{"compound": "HfTiI5Br", "space_group": "Cm", "system": "superlattice with 1/1 periodicity", "method": "rev-vdW-DF2", "calculated E_g [eV]": 0.00}
{"compound": "Mg2ZrTiO6", "space_group": "R3", "system": "superlattice with 1/1 periodicity", "method": "HSE06", "calculated E_g [eV]": 5.43}
{"compound": "TaPtSe4", "space_group": "P-3m1", "system": "2 + 2 superlattice", "method": "LDA", "calculated E_g [eV]": 0.00}
{"compound": "Sn2CdGeSeSTe2", "space_group": "Pm", "system": "superlattice with 1/1 periodicity", "method": "r²SCAN", "calculated E_g [eV]": 0.00}
{"compound": "Sc4Ru2LiCu", "space_group": "P4/nmm", "system": "superlattice with 2/2 periodicity", "method": "GGA-PBEsol", "calculated E_g [eV]": 0.00}
{"compound": "Zn2Hg4TeSSe4", "space_group": "Cm", "system": "superlattice with 2/2 periodicity", "method": "r2SCANh", "calculated E_g [eV]": 0.51}
{"compound": "GeIBr", "space_group": "P-3m1", "system": "superlattice with 4/4 periodicity", "method": "GLLB-SC", "calculated E_g [eV]": 2.69}
{"compound": "Cs3Cu2I", "space_group": "P4/mmm", "method": "WC", "calculated E_g [eV]": 0.00}
{"compound": "AgHfZrPd", "space_group": "P4mm", "method": "r²SCAN", "calculated E_g [eV]": 0.00}
{"compound": "Nb2Se3", "space_group": "P2_1/m", "method": "LDA", "calculated E_g [eV]": 0.00, "experiment": "band gap 0 eV (a metal, no gap)"}
{"compound": "Rh2AlGa", "space_group": "R-3m", "system": "superlattice with 4/4 periodicity", "method": "LDA", "calculated E_g [eV]": 0.00}
{"compound": "MoPtSi", "space_group": "Pnma", "method": "HSE06", "calculated E_g [eV]": 0.00}
{"compound": "Zr4RhFe", "space_group": "I422", "method": "HSE06", "calculated E_g [eV]": 0.00}
{"compound": "MnNbCo4", "space_group": "Pmma", "system": "superlattice with 2/2 periodicity", "method": "OFR2", "calculated E_g [eV]": 0.00}
{"compound": "MoPdCoNiGe2", "space_group": "P4mm", "system": "2 + 2 superlattice", "method": "TASK", "calculated E_g [eV]": 0.00}
{"compound": "La2Pd2Ga4SiGe", "space_group": "Pmn2_1", "system": "superlattice with 2/2 periodicity", "method": "GGA-PBEsol", "calculated E_g [eV]": 0.00}
{"compound": "In2BPBi2", "space_group": "I-4m2", "method": "GGA-PBEsol", "calculated E_g [eV]": 0.00}
{"compound": "HfZrSn2S8", "space_group": "P2/m", "system": "superlattice with 1/1 periodicity", "method": "HSE06+D3(BJ)", "calculated E_g [eV]": 0.88}
{"compound": "LaCoInGaBi", "space_group": "Pmmm", "system": "superlattice with 1/1 periodicity", "method": "HSEsol", "calculated E_g [eV]": 0.00}
{"compound": "Sc6In2CN", "space_group": "P4/mmm", "system": "1 + 1 superlattice", "method": "mBEEF", "calculated E_g [eV]": 0.00}
{"compound": "BaAg2SbAs", "space_group": "I4mm", "system": "1 + 1 superlattice", "method": "HSE06", "calculated E_g [eV]": 0.00}
{"compound": "CoNiAu2Cu2In2", "space_group": "P-4m2", "system": "superlattice with 1/1 periodicity", "method": "HSE06", "remark": "not the ground state", "calculated E_g [eV]": 0.00}
{"compound": "AlInB4", "space_group": "Pmmm", "system": "1 + 1 superlattice", "method": "HSE06", "calculated E_g [eV]": 0.00}
{"compound": "Sr2LiCuP2", "space_group": "Pmm2", "system": "superlattice with 1/1 periodicity", "method": "GGA-PBEsol", "calculated E_g [eV]": 0.00}
{"compound": "BaSrAu2Si2", "space_group": "P-6m2", "system": "superlattice with 2/2 periodicity", "method": "HSE06", "calculated E_g [eV]": 0.00}
{"compound": "antiperovskite Ba3SnO", "space_group": "Pm-3m", "method": "PBEsol+D3(BJ)", "calculated E_g [eV]": 0.00}
{"compound": "PtPdFe3", "space_group": "I4mm", "method": "HSE06", "calculated E_g [eV]": 0.00}
{"compound": "HfZrTeSe", "space_group": "Pm", "system": "superlattice with 1/1 periodicity", "method": "LAK", "calculated E_g [eV]": 0.00}
{"compound": "AlAg", "space_group": "P-3m1", "system": "superlattice with 4/4 periodicity", "method": "r²SCAN", "calculated E_g [eV]": 0.00}
{"compound": "Te2Se", "system": "sheet, two layers, turned 180°, Te over Te", "method": "r2SCAN+D3(BJ)", "calculated E_g [eV]": 0.50}
{"compound": "Ba2CPNIBr", "space_group": "Cm", "system": "superlattice with 1/1 periodicity", "method": "HSE06", "calculated E_g [eV]": 3.51}
{"compound": "K2Rh2SeS3", "space_group": "Cm", "method": "HSE06", "calculated E_g [eV]": 2.13}